Simulation summary

| Compound | Symmetry | System | Theory | Remark | Result | measured |
|---|---|---|---|---|---|---|
| In2PAs | P-4m2 | +1.2% shear strain between [110] and [001] | RPBE | - | calculated band gap 0.00 eV | - |
| Ba2MnFeO6 | P4/mmm | - | GGA-PBEsol | - | volume 11.7 Å³/atom | - |
| Cu₂MoS₄ (copper(I) tetrathiomolybdate) | - | nanosheet | HSEsol | - | electron affinity 4.36 eV | - |
| Mn5ZnO8 | F-43m | - | MACE-MPA-0 (machine-learned potential) | - | lowest optical phonon at the zone centre (negative if imaginary) -310.2 cm⁻¹ | - |
| CsGaBrF₂ | Imm2 | - | PBEsol+D3(BJ) | doubtful: it includes the strain energy of another functional's geometry | energy of formation -2.21 eV/atom | - |
| K₂SeBr₆ (potassium hexabromoselenate) | Fm3̄m | - | GGA-PBE | - | volume 33.9 Å³/atom | volume 30.91 Å³/atom (diffraction) |
| CdHgSSe | R3m | uniaxially strained by -0.5% along [0001] | Stillinger-Weber (force field) | - | volume 26.3 Å³/atom | - |
| V₈CN | P4/mmm | pressure: 6 GPa | GGA-PBE | - | volume 12.0 Å³/atom | - |
| MoReC₂Te₂ | P2/m | - | GGA-PBE | - | lowest optical phonon at the zone centre (negative if imaginary) -365.7 cm⁻¹ | - |
| W₃MoSe₇Te | P3m1 | uniaxially strained by +1% along [11̄00] | GFN1-xTB (tight binding) | - | volume 19.2 Å³/atom | - |
| β-Si3N4 | P63/m | started as P63 | GGA-PBEsol | - | energy of formation -1.17 eV/atom | formation enthalpy -828 kJ/mol (powder, 298.15 K, fluorine combustion calorimetry) |
| Sr2RuSnO6 | Fm-3m | - | GGA-PBEsol | - | density of states within about 0.2 eV of the Fermi level 0.414 states/eV per atom; spin polarisation near the Fermi level -91.93 % | - |
| bcc copper | - | - | rSCAN | - | density of states within about 0.2 eV of the Fermi level 0.300 states/eV per atom; mean Fermi velocity 11.31 10⁵ m/s | - |
| cubic strontium zirconate | Pm3̄m | - | revPBE | doubtful | hole mass (harmonic mean over directions) 1.317 m_e | - |
| GeZr₂O₆ | C2 | uniaxially strained by +1.5% along [001] | GGA-PBE | - | calculated band gap 4.47 eV | - |
| ordered In₀.₇₅Sc₀.₂₅N | P3m1 | - | GW (G0W0 from PBE) | - | calculated band gap 1.00 eV | - |
| beta-iron monoboride | Pnma | (001) in-plane biaxial strain of +2%, no out-of-plane cell relaxation | GGA-PBE | - | mean distance to the nearest neighbour 1.978 Å; shortest distance from B to its first shell of neighbours 1.812 Å; longest distance from B to its first shell of neighbours 1.812 Å | - |
| Sc₂InAlN₄ | Pmmm | - | GGA-PBEsol | - | lowest optical phonon at the zone centre (negative if imaginary) -52.60 cm⁻¹ | - |
| In | I4/mmm | - | SevenNet-0 (machine-learned potential) | doubtful | volume 27.7 Å³/atom | volume 26.14 Å³/atom (diffraction) |
| Hf₃ZrS₆Se₂ | Pm | (001)-plane biaxial strain: +1.5% | r²SCAN+rVV10 | - | mean electron mass 0.57 m_e | - |
| CrNi₃Tl₂Se₄ | P4̄m2 | - | GGA-PBE | - | volume 21.7 Å³/atom | - |
| Pb₂Ge₂Se₃Te₃ | Cm | - | rVV10 | - | energy of formation -0.15 eV/atom | - |
| Ta₃Al₅ | Pmmm | (010)-plane biaxial strain: +2.4% | GGA-PBE | - | volume 16.8 Å³/atom | - |
| Zr₃GeO₈ | Amm2 | - | DFT-LDA | doubtful: it includes the strain energy of another functional's geometry | energy of formation -3.28 eV/atom | - |
| AuPdSn2 | P-3m1 | - | GGA-PBEsol | - | volume 20.9 Å³/atom | - |
| WS₂ (tungsten disulfide) | P6₃/mmc | (0001)-plane biaxial strain: +1.2% | GFN1-xTB (tight binding) | without LO-TO splitting | top optical phonon 442 cm-1 | WS2 (P63/mmc): highest zone-centre phonon 438 cm⁻¹ (at 300 K, by infrared reflectance, on a pressed pellet) |
| Na₂MnO₃ | C2/m | - | rSCAN | not the ground state | largest spin moment on one atom 2.889 μB | - |
| ordered Mg₀.₅Zn₀.₅O | P3m1 | - | r²SCAN+D4 | doubtful: it includes the strain energy of another functional's geometry | energy of formation -2.32 eV/atom | - |
| Sn2Ge2SSe3 | Pm | - | HSE06@PBE | - | calculated band gap 1.23 eV | - |
| BeSO4 | I-4 | - | r²SCANh | - | calculated smallest direct gap 9.014 eV | - |
| TiPtS₄ | P2/m | - | r²SCAN+rVV10 | - | hole mass (harmonic mean over directions) 0.572 m_e | - |
| ReMoSe₄ | P6̄m2 | - | r²SCAN | doubtful: it includes the strain energy of another functional's geometry | energy of formation -0.42 eV/atom | - |